DFT results

SnBiSbTe4, two-dimensional crystal / DFT (PBE) / VBM depth below vacuum: 5.05 eV
Zn6SeTe5 (C2, No. 5) / DFT (PBEsol) / smallest interatomic separation: 2.464 angstrom
NiPt, (100) slab, approx. thickness: 9 Å, orientation: {111} (parent cubic basis), substitution: Pd for outermost Pt / BLYP / near-Fermi-level density of states (DOS, window half-width ≈ 0.2 eV): 1.531 states/eV per atom / spin polarization P close to the Fermi level: -70.09 % / maximum local spin moment: 0.862 μ_B
cubic perovskite BaNbO3 (Pm-3m, No. 221) / PW91 / volume: 14.0 Å^3/atom; vs measured: volume = 13.18 Å³/atom (diffraction)
ordered Mg0.5Zn0.5O(11-20) slab (P3m1, No. 156), 4.9 Å thick layer / HSE06@PBE / calculated minimum direct band gap: 3.871 eV; vs measured: Mg0.5Zn0.5O (alloy, P63mc): band gap = 4.5 eV (film)
rucklidgeite (PbBi2Te4) (R-3m, No. 166), two-dimensional crystal, 2 ML / rev-vdW-DF2 / VBM depth below vacuum: 5.21 eV
TiPtSi2 (Pmn2_1, No. 31) / PET-OMAD-S (machine-learned potential) / bulk modulus K: 168 GPa
MnFe6 (C2/m), (100) surface, 4.4 Å film / DFT (PBEsol) / net magnetic moment μ: 2.38 μ_B/atom
CuPt-ordered In0.5Al0.5P (R3m, No. 160), Sn-on-P substitution (next to 3 Al and 1 In), 1 out of 14 / DFT (PBEsol) / energy of substitution: 2.21 eV
TiTaC (Imma, No. 74) / DFT (LDA) / near-Fermi-level density of states (DOS, window half-width ≈ 0.4 eV): 0.632 states/eV per atom
magnesium metavanadate (C2/m, No. 12), neutral O-site vacancy (2-fold site), 27-atom supercell / DFT (r2SCAN) / calculated largest eigenvalue gap in the neighborhood of the Fermi level: 1.854 eV / calculated energy gap between occupied and unoccupied states: 0.582 eV
Ga2NAs (P3m1, No. 156) / DFT (r2SCAN) / near-Fermi-level density of states (DOS, window half-width ≈ 0.4 eV): 0.115 states/eV per atom